Q: What does PBEsol give for Pd2Au3In2Si3 (P2/m)?
A: The crystal density is 10.58 g/cc, the mean NN distance is 2.573 Å, the unit-cell parameter a is 6.323 Å, the lattice parameter b is 2.842 Å, the c-axis lattice parameter is 9.950 Å and the β angle of the conventional unit cell is 101.2 deg.

Task: estimate the PBEsol result for orthorhombic Cs2MnS2 (Ibam).
Answer: crystal density 4.033 g/cc, mean NN distance 2.841 Å, unit-cell parameter a 7.223 Å, lattice parameter b 13.73 Å, c-axis lattice parameter 6.391 Å and mean Mn-site bond distance (CN = 4) 2.412 Å
Experiment gives it a = 7.589, b = 13.781, c = 6.414 Å (diffraction, on the paper's own axes).

Task: estimate the PBEsol result for monoclinic ordered Sn0.5Si0.5O2 (C2/c).
Answer: crystal density 3.242 g/cc, mean NN distance 1.719 Å, unit-cell parameter a 5.246 Å, lattice parameter b 16.53 Å, c-axis lattice parameter 5.392 Å and β angle of the conventional unit cell 112.5 deg

Task: estimate the PBEsol result for Ag2PdSn (P3m1).
Answer: crystal density 10.21 g/cc, mean NN distance 2.758 Å, unit-cell parameter a 3.070 Å, c-axis lattice parameter 8.788 Å and mean Pd-site bond distance (CN = 12) 2.910 Å